Calculated properties

1. ZnCd3S4 in #156, (0001) biaxial strain, ε∥ = +2.4%, ε⊥ = 0: HSE06@PBE calculated band gap 2.28 eV
2. MgTiO3 in P4mm: vdW-DF calculated band gap 2.76 eV [lab value: MgTiO3 (R-3): band gap 3.7 eV (298 K)]
3. Co2RhRu in #65, biaxially strained by +1.6% in the (001) plane: r2SCAN+rVV10 calculated band gap 0.00 eV
4. α-cristobalite SiO2 in #92, shear strain of +2.25% between the [110] and [001] directions: DFT-LDA calculated band gap 6.76 eV [lab value: unstrained SiO2 (quartz, P3121): band gap 9.0 eV (approximate)]
5. ZrGeO4 in P-4m2, at 12 GPa: GW (G0W0@PBE) calculated band gap 2.59 eV
6. BiSb in #11, -2% [001] uniaxial strain: PBE+D3 calculated band gap 0.00 eV
7. β-Ge3N4 in #176, biaxially strained by +1.2% in the (0001) plane: GGA-PBE calculated band gap 1.47 eV
8. AlScGa2O6 in #146, ordered, space group R3, 12% unlike pairs: r2SCANh calculated band gap 5.52 eV
9. NiCo2V3Si3 in #156, +1.6% [1-100] uniaxial strain: GGA-PBEsol calculated band gap 0.00 eV
10. B1 AlN, same cell size and shape as TiN: WC calculated band gap 3.53 eV [lab value: unstrained AlN (wurtzite, P63mc): band gap 6.2 eV (300 K, direct)]
11. Al4InSb5 in #160, P = 1 GPa: vdW-DF2 (remark: doubtful: the result may owe much to the strain of another method's geometry) calculated band gap 0.87 eV
12. demicheleite-(Br) (BiSBr) in Pnma, +2.25% uniaxial strain along [010], other dimensions held: DFT-LDA calculated band gap 1.63 eV [lab value: unstrained BiSBr (Pnma): band gap 1.95 eV (experimental value quoted from Springer Materials)]
13. ZnCoO2 in #8: GGA-PBEsol calculated band gap 0.00 eV
14. zinc blende AlP: GGA-PBE calculated band gap 1.63 eV [lab value: band gap 2.4 eV (zincblende, indirect)]
15. CrFePtNi in Pmm2, +1.5% biaxial strain in the (100) plane: GGA-PBEsol calculated band gap 0.00 eV
16. anatase TiO2, biaxially strained by +1% in the (001) plane: B3LYP calculated band gap 3.80 eV [lab value: unstrained TiO2 (anatase, I41/amd): band gap 3.2 eV (bulk value)]
17. SnTiPb2O6 in #87, biaxially strained by -0.5% in the (110) plane: DFT-LDA calculated band gap 2.30 eV
18. TiSi3O8 in #143, P = 1.5 GPa: r²SCAN calculated band gap 4.78 eV
19. tetragonal TiBaO3, biaxially strained by -1% in the (001) plane: r²SCAN calculated band gap 2.21 eV [lab value: unstrained TiBaO3 (perovskite, P4mm): band gap 3.3 eV (approximate)]
20. GeSi3O8 in #12, biaxially strained by -0.8% in the (001) plane: r²SCAN calculated band gap 4.86 eV
21. Bi2VSr in #139, biaxially strained by -0.5% in the (001) plane: revPBE calculated band gap 0.00 eV
22. Ba2SbTaO6 in #225: GGA-PBE calculated band gap 1.79 eV
23. Zn3CdO4 in #156, +4.5% [0001] uniaxial strain: LDA (VWN) (remark: doubtful: the gap is so narrow that the bands may be crossed or inverted) calculated band gap 0.05 eV [lab value: Zn3CdO4 (alloy, P63mc): band gap 2.46 eV (film, near-band-edge luminescence)]
24. antifluorite Li2Te: HSE06@PBE calculated band gap 3.12 eV